Simulation summary

Experimentally, bulk CdTeMoO6 (tetragonal, P-421m) has a band gap of 3.59 eV.
Task: estimate the HSE06@PBE result for a free-standing 2D crystal of CdTeMoO6 [P-421m] (number of layers: 2).
Answer: calculated direct band gap 4.765 eV

Measurements on bulk CdS (hexagonal, P63mc) find a band gap of 2.42 eV.
Q: What does HSE06@PBE give for the wurtzite CdS (11-20) surface [P63mc] (4.1 Å thick)?
A: The calculated direct band gap is 3.278 eV.

Task: estimate the WC result for a (001) film of Li4NH (about 10 Å thick, with Ag for the outermost Li).
Answer: calculated direct band gap 1.112 eV

Task: estimate the LDA result for the ordered YSc0.5Al0.5N2 (11-20) surface [R3m] (8.1 Å thick).
Answer: calculated direct band gap 0.481 eV

Experimentally, GaTe0.5Se0.5 (alloy, monoclinic, C2/m) has a band gap of 1.8 eV (nanostructure, photoluminescence).
Q: What does r²SCAN+D3(BJ) give for a free-standing 2D crystal of ordered GaTe0.5Se0.5 [R3m] (number of layers: 3)?
A: The calculated direct band gap is 1.044 eV.

Task: estimate the HSE06@PBE result for the GeSiN2O (001) surface [P21] (19.3 Å thick).
Answer: calculated direct band gap 4.516 eV

Q: What does HSE06@PBE give for Sr3P4 [Fdd2]?
A: The calculated direct band gap is 1.703 eV.

Q: What does HSE06@PBE give for the Rb2O (10-11) surface [R-3m] (18.2 Å thick)?
A: The calculated direct band gap is 1.584 eV.

When bulk KCl (Fm-3m) is measured, the band gap is 8.68 eV (from Wannier series limit, n=1 and 2 lines, optical exciton series).
Q: What does LDA give for the rocksalt KCl (110) surface [Fm-3m] (11.0 Å thick)?
A: The calculated direct band gap is 4.648 eV.

As measured, bulk SnO2 (tetragonal, P42/mnm) has a band gap of 3.6 eV.
Q: What does PBE give for the SnO2 (0001) surface [P3221] (12.5 Å thick)?
A: The calculated direct band gap is 1.672 eV.

Task: estimate the rev-vdW-DF2 result for a free-standing 2D crystal of ordered MoS1.5Se0.5 [P21/m] (number of layers: 2).
Answer: calculated direct band gap 1.491 eV

Experiment gives PbSe (Fm-3m) a smallest direct gap of 0.29 eV (rocksalt, 300 K, direct).
Task: estimate the PBEsol result for B1 PbSe.
Answer: calculated direct band gap 0.167 eV

Task: estimate the r²SCAN result for Li3SbO4 [I4/mmm].
Answer: calculated direct band gap 3.121 eV

Task: estimate the PBEsol0 result for the ordered Cd0.5Zn0.5O (11-20) surface [P3m1] (16.8 Å thick).
Answer: calculated direct band gap 2.461 eV

Q: What does PBE+D3 give for the CsSrCl3 (110) surface [Cmcm] (16.5 Å thick)?
A: The calculated direct band gap is 5.033 eV.

In experiments on bulk LiGaSe2 (I-42d), the band gap is 3.3 eV (powder, diffuse reflectance).
Task: estimate the vdW-DF2 result for the (110) surface of LiGaSe2 [I-42d] (4.2 Å film).
Answer: calculated direct band gap 2.772 eV